Computed values

When the (110) surface of GaAlP2 in I-42d (3.9 Å film) is calculated with GGA-PBE, the E_vac − E_CBM is 3.79 eV. We ran MACE-MPA-0 (machine-learned potential) on GdFe2Ge2 in I4/mmm (remark: doubtful: it relaxed to a cell whose proportions differ from the given one's by over 8%; without LO-TO splitting) and found that its highest phonon wavenumber at q = 0 (without LO–TO splitting) is 211 cm-1. We ran GGA-PBE on an arsenic-on-silicon substitution (As_{Si}) in C11b tungsten disilicide (5.56% As doping) and found that its a is 3.239 Å, its cell length c is 7.901 Å, its doped-site bond distance d_avg, averaged over the 10 nearest neighbours is 2.668 Å and its lattice volume change on a per-atom basis is 0.986 %. When a sheet of rucklidgeite (PbBi2Te4) in R-3m (2 layers) is calculated with rVV10, the computed energy band gap is 0.55 eV. In the lab, PbBi2Te4 (R-3m) shows a band gap of 0.23 eV (an indirect gap, at 17 K, by angle-resolved photoemission, on a single crystal). When the neutral nitrogen vacancy (V_{N}) in alpha-LiH₂N in No. 82 (32 atoms per supercell) is calculated with GGA-PBEsol, the avg. 1NN radial relaxation around the defect (+ outward, − inward) is -0.488 Å and the displacement d_max of the most displaced host atom is 1.368 Å. When Heusler LiAg₂Sn is calculated with GGA-PBE, the density of states N(E) averaged over approximately EF ± 0.4 eV is 0.246 states/eV per atom. When the neutral gold vacancy (V_{Au}) in trigonal Cs₄Au₆S₅ in No. 157 (30-atom cell, chemical potentials of the pure elements) is calculated with PET-OMat-S (machine-learned potential), the ΔEf is 0.99 eV. We ran GGA-PBE on the neutral strontium vacancy (V_{Sr}) in trigonal SrGa₂H₂ in No. 164 (30 atoms per supercell) and found that its density of states N(E) averaged over approximately EF ± 0.4 eV is 0.149 states/eV per atom. When the (111) facet of vacancy-ordered double perovskite cesium hafnium chloride (11.9 Å thin film) is calculated with optB88-vdW (remark: doubtful: it includes the strain energy of another functional's geometry), the E_surf is 0.19 J/m². When a lead-on-indium substitution (Pb_{In}) (site 1 of 5) in monoclinic ordered InAs₀.₈Sb₀.₂ in No. 8 (6.67% Pb doping) is calculated with GGA-PBEsol, the a is 14.55 Å, the b-axis length is 4.394 Å, the cell length c is 10.75 Å, the doped-site bond distance d_avg, averaged over the 4 nearest neighbours is 2.791 Å and the lattice volume change on a per-atom basis is 1.517 %. When NaNbO2 in P63/mmc is calculated with revPBE (remark: doubtful: it includes the strain energy of another functional's geometry), the formation enthalpy is -2.15 eV/atom. We ran GGA-PBE on the (001) facet of CrB-type strontium monosilicide in No. 63 (8.1 Å thin film) and found that its mean nearest-neighbor separation is 2.829 Å, its separation of the film's two opposite outermost atomic planes is 6.608 Å and its smallest interatomic separation is 2.392 Å. We ran GGA-PBE on a germanium-on-arsenic substitution (Ge_{As}) (3-fold site) in hexagonal ReFeAs in No. 189 (1 of 9 replaced) and found that its a is 5.921 Å, its cell length c is 3.906 Å, its doped-site bond distance d_avg, averaged over the 3 nearest neighbours is 2.286 Å and its lattice volume change on a per-atom basis is -0.070 %. We ran GGA-PBEsol on the neutral tellurium vacancy (V_{Te}) in zinc-blende ZnTe (32 atoms per supercell) and found that its avg. 1NN radial relaxation around the defect (+ outward, − inward) is -0.131 Å and its displacement d_max of the most displaced host atom is 0.889 Å. When the (112̄0) facet of rhombohedral ordered In₀.₅Al₀.₅P₀.₅As₀.₅ in No. 160 (8.2 Å thin film) is calculated with GGA-PBEsol, the E_surf is 0.72 J/m². When the (112̄0) facet of rhombohedral ordered CdS₀.₅Se₀.₅ in No. 160 (4.3 Å thin film) is calculated with GGA-PBE, the E_vac − E_CBM is 3.89 eV. We ran GGA-PBE on cubic GaHg in No. 198 and found that its a is 5.709 Å, its density is 9.652 g/cm3, its mean nearest-neighbor separation is 2.975 Å and its smallest interatomic separation is 2.975 Å. We ran GGA-PBE on W3GeSi5 in Cm and found that its a is 8.570 Å, its b-axis length is 3.251 Å and its cell length c is 9.753 Å. When orthorhombic Ta₆CN₅ in No. 38 is calculated with MACE-MPA-0 (machine-learned potential), the bulk modulus B0 is 298 GPa. We ran GGA-PBEsol on the (110) surface of CuBS2 in I-42d (7.0 Å film) and found that its E_vac − E_CBM is 3.99 eV. We ran GGA-PBE on the neutral oxygen vacancy (V_{O}) in wurtzite magnesium oxide in No. 186 (in-plane strain: +2.25% biaxial, plane: (0001), cell size: 36 atoms, μ_O at the O-rich limit) and found that its ΔEf is 6.15 eV. When GaAl3Sb2As2 in Amm2 is calculated with optB88-vdW, the mh* (harmonic average over directions) is 0.135 m_0. When orthorhombic HfTa₂C₃ in No. 71 is calculated with r2SCAN+rVV10, the computed energy band gap is 0.00 eV. When a (110) film of LaSe (about 8 Å thick, with Y for the outermost La) is calculated with GGA-PBEsol, the mean nearest-neighbor separation is 2.871 Å, the thickness excluding van der Waals radii is 6.415 Å and the distance from a substituted site to the nearest host atom in the film is 2.731 Å. When the (001) surface of CrTe in Fm-3m (14.3 Å film) is calculated with GGA-PBE, the mean nearest-neighbor separation is 2.818 Å, the separation of the film's two opposite outermost atomic planes is 11.67 Å and the smallest interatomic separation is 2.797 Å. When the (010) facet of orthorhombic TiIrO₄ in No. 65 (12.9 Å thin film) is calculated with SevenNet-l3i5 (machine-learned potential), the E_surf is 0.67 J/m². We ran vdW-DF-C09 on the (111) facet of L12 Ni₃Fe (10.2 Å thin film) and found that its magnetic moment is 1.23 μB/atom. We ran GGA-PBE on monoclinic In₃Ga₃TeSe₅ in No. 6 and found that its density is 6.014 g/cm3, its mean nearest-neighbor separation is 2.848 Å, its a is 7.087 Å, its b-axis length is 4.131 Å, its cell length c is 10.15 Å and its conventional unit cell angle β is 90.40 deg. When the (010) facet of monoclinic Zr₄CN₃ in No. 12 (8.1 Å thin film) is calculated with GGA-PBEsol, the mean nearest-neighbor separation is 2.181 Å, the separation of the film's two opposite outermost atomic planes is 6.494 Å and the smallest interatomic separation is 2.135 Å. We ran PET-OMat-S+D3(BJ) (machine-learned potential) on monoclinic ordered Ga₀.₃₇₅Al₀.₆₂₅Sb₀.₂₅As₀.₇₅ in No. 8 and found that its bulk modulus B0 is 65 GPa. When a neutral tin self-interstitial (Snᵢ) in rhombohedral ordered Sn₀.₂₅Si₀.₇₅ in No. 166 (in the tin-rich limit, using a cell of 32 atoms) is calculated with AM05 (remark: doubtful: it includes the strain energy of another functional's geometry), the ΔEf is 2.64 eV. When the (112̄0) facet of rhombohedral Li₂Mg₄CoAu in No. 166 (11.3 Å thin film) is calculated with r²SCAN, the E_surf is 0.99 J/m².